DFT results

Formula	Symmetry	System	Method	Computed E_gap [eV]	lab value
sodium iridium oxide Na₄IrO₄	I4/m	under 10 GPa	GGA-PBEsol	0.00	-
YSc2In2N5	Immm	-0.8% biaxial strain in the (001) plane	HSEsol	2.00	-
Ti₄Ge₃C	Pm	-	GGA-PBE	0.00	-
ordered Hf₀.₅Ti₀.₅O₂	Pmmn	-	B3LYP	4.07	Hf0.5Ti0.5O2 (orthorhombic, Pbcn): optical gap 3.42 eV (nanostructure, nanocrystalline sputtered film, allowed indirect transition, optical transmission)
BiCl	C2/m	-	rev-vdW-DF2	0.40	-
Li2TaNbO6	R-3	-1% uniaxial strain along [11-20]	HSE06@PBE	4.83	-
vanadium molybdenum selenide VMoSe₄	P2₁/m	in the WMoSe₄ lattice	GGA-PBE	0.00	-
copper zinc lead oxide Cu₂ZnPbO₄	P3̄m1	-	GGA-PBEsol	0.00	-
Ir2CoNiSi4	Pm	+5.4% shear strain between [001] and [010]	r²SCAN	0.00	-
ordered Sn₀.₅Ge₀.₅C	Cm	-0.5% equibiaxial strain in (001)	HSE06@PBE	2.87	-
ordered Nb₀.₂₅Ta₀.₇₅	Cmmm	in the NbW₃ lattice	WC	0.00	-
GeSi₂N₄	Pm	-	HSE06@PBE	5.07	-
ordered Ba₀.₅Sr₀.₅ZrO₃	P4/mmm	-	LAK	3.87	-
ordered Si₂.₅Ge₀.₅N₄	Pm	-2.4% equibiaxial strain in (100)	mBJ	5.56	-
cubic cesium lead bromide	Pm3̄m	-	GW (G₀W₀@PBE)	2.50	-
CuPt-ordered In₀.₅Al₀.₅P	R3m	-	GW (G₀W₀@PBEsol)	2.04	In0.5Al0.5P (alloy, F-43m): smallest direct gap 2.69 eV (film, 5 K)
nickel aluminum bismuth antimonide Ni₄Al₂BiSb	Pm	+0.5% [001] uniaxial strain	AM05	0.00	-
SnSi7	Amm2	+2% biaxial strain in the (001) plane	GW (G₀W₀@PBEsol)	0.48	-
Ta3Nb5N8	P3m1	-2.4% biaxial strain in the (0001) plane	GGA-PBEsol	0.00	-
NiAs-type MoN	P63/mmc	-0.5% uniaxial strain along [0001]	GGA-PBEsol	0.00	unstrained MoN (P63mc): band gap 0 eV (a metal, no gap)
copper nickel selenide CuNiSe₂	P3m1	-1% equibiaxial strain in (0001)	DFT-LDA	0.00	-
B3 zinc oxide	-	-	HSE	2.37	band gap 3.27 eV (zinc blende)
SiGe15	P3m1	+2% biaxial strain in the (0001) plane, other dimensions held	rVV10	0.00	-
calcium zirconium tin oxide Ca₂ZrSnO₆	Fm3̄m	-	r²SCAN	4.53	-